Calculated properties

| Crystal | Symmetry | System | experiment | Theory | Result |
|---|---|---|---|---|---|
| hexagonal MoNbS4 | No. 187 | - | - | PW91 | density of states within about 0.4 eV of the Fermi level 0.363 states/eV per atom |
| tetragonal VTiO4 | No. 113 | Bi substitutional on vanadium, on 1 of 4 sublattice sites | - | WC | density of states within about 0.4 eV of the Fermi level 0.275 states/eV per atom; spin polarisation near the Fermi level 76.40 %; net spin moment of the cell 2 μB; largest spin moment on one atom 0.909 μB |
| tetragonal Co9S8 | No. 139 | Mn substitutional on Co (7-fold site), on 1 of 18 sublattice sites | - | DFT (PBE) | density of states within about 0.4 eV of the Fermi level 0.505 states/eV per atom; spin polarisation near the Fermi level -8.64 %; net spin moment of the cell 1.199 μB; largest spin moment on one atom 1.467 μB |
| Fe2CoNiB4 | Pm | - | - | DFT (PBE) | density of states within about 0.4 eV of the Fermi level 0.513 states/eV per atom; spin polarisation near the Fermi level -35.73 %; largest spin moment on one atom 0.621 μB |
| monoclinic Pd2BaAs2 | No. 10 | - | - | DFT (PBE) | density of states within about 0.4 eV of the Fermi level 0.451 states/eV per atom |
| monoclinic NbZr3Hf2N6 | No. 10 | O substitutional on N (next to 1 Hf, 1 Nb and 4 Zr), on 1 of 12 sublattice sites | - | DFT (PBE) | density of states within about 0.4 eV of the Fermi level 0.321 states/eV per atom |
| monoclinic Hf2Al4C5 | No. 12 | - | - | vdW-DF-cx | density of states within about 0.4 eV of the Fermi level 0.150 states/eV per atom |
| tetragonal Cr2Nb2CN | No. 99 | Cl substitutional on N, on 1 of 4 sublattice sites | - | r2SCAN meta-GGA | density of states within about 0.4 eV of the Fermi level 0.477 states/eV per atom |
| TiNbAlC | P-3m1 | - | - | revPBE | density of states within about 0.4 eV of the Fermi level 0.337 states/eV per atom |
| hexagonal Ni4FeLa | No. 187 | - | Ni4FeLa (alloy, P6/mmm): ordered moment 2.11 μB (for Fe, 20 K, neutron powder diffraction) | DFT (PBE) | density of states within about 0.4 eV of the Fermi level 1.084 states/eV per atom; spin polarisation near the Fermi level -53.39 %; largest spin moment on one atom 2.680 μB |
| θ-CuAl2 | No. 140 | neutral Cu monovacancy, periodic cell with 24 atoms | - | DFT (PBEsol) | density of states within about 0.4 eV of the Fermi level 0.368 states/eV per atom |
| tetragonal Hf3Ge2 | No. 127 | Sn substitutional on Ge, on 1 of 12 sublattice sites | - | DFT (PBEsol) | density of states within about 0.4 eV of the Fermi level 0.631 states/eV per atom |
| fcc Ir | No. 225 | - | Ir (Fm-3m): product of resistivity and mean free path 3.8 10⁻¹⁶ Ω m² (film, 295 K, by Fuchs' model, Fuchs-Sondheimer fit of resistivity against thickness) | DFT (PBEsol) | density of states within about 0.4 eV of the Fermi level 0.942 states/eV per atom; Drude plasma energy (mean over directions) 10.69 eV; resistivity times mean free path, ρλ (mean over directions) 3.678 10⁻¹⁶ Ω m² |
| trigonal SnGa2Ag9 | No. 164 | - | - | DFT (PBEsol) | density of states within about 0.4 eV of the Fermi level 0.309 states/eV per atom; highest zone-centre vibration of the computed cell 170.8 cm⁻¹ |
| Hf2Ta3C5 | C2/m | neutral Ta vacancy (site 2 of 2), 30-atom cell | - | r2SCAN meta-GGA | density of states within about 0.4 eV of the Fermi level 0.209 states/eV per atom |
| rhombohedral Hf8C5 | No. 166 | Zr substitutional on Hf (3-fold site), 12.5% Zr doping | - | DFT (PBEsol) | density of states within about 0.4 eV of the Fermi level 0.419 states/eV per atom |
| RuIr3O8 | Cmmm | - | - | DFT (PBEsol) | density of states within about 0.4 eV of the Fermi level 0.469 states/eV per atom |
| Co3NiAl4 | Im-3m | - | - | DFT (PBEsol) | density of states within about 0.4 eV of the Fermi level 0.526 states/eV per atom; spin polarisation near the Fermi level 13.42 %; shear modulus (Hill average) 86.44 GPa; Young's modulus (Hill average) 224.6 GPa; largest spin moment on one atom 0.247 μB; energy of mixing from CoAl and NiAl in the Pm-3m structure 14.87 meV/atom |
| orthorhombic Ti3CN2 | No. 71 | - | - | DFT (PBEsol) | density of states within about 0.4 eV of the Fermi level 0.344 states/eV per atom; Drude plasma energy (mean over directions) 6.378 eV; resistivity times mean free path, ρλ (mean over directions) 7.944 10⁻¹⁶ Ω m²; energy of mixing from TiN and TiC in the Fm-3m structure -29.19 meV/atom |
| trigonal WSiC2 | No. 156 | Fe substitutional on W, 11.1% Fe doping | - | DFT (PBEsol) | density of states within about 0.4 eV of the Fermi level 0.345 states/eV per atom; spin polarisation near the Fermi level 1.81 %; net spin moment of the cell 2.384 μB; largest spin moment on one atom 1.727 μB |
| cubic Nb3Ta | No. 225 | - | - | DFT (PBE) | density of states within about 0.4 eV of the Fermi level 1.387 states/eV per atom |
| tetragonal Al4CuRu | No. 123 | - | - | TPSS | density of states within about 0.4 eV of the Fermi level 0.374 states/eV per atom |
| orthorhombic Ti3NbO8 | No. 65 | neutral Ti monovacancy (site 2 of 2), periodic cell with 24 atoms | - | optB88-vdW | density of states within about 0.4 eV of the Fermi level 0.353 states/eV per atom |
| tetragonal LuTe2 | No. 129 | neutral Lu self-interstitial, periodic cell with 24 atoms | - | DFT (PBEsol) | density of states within about 0.4 eV of the Fermi level 0.353 states/eV per atom |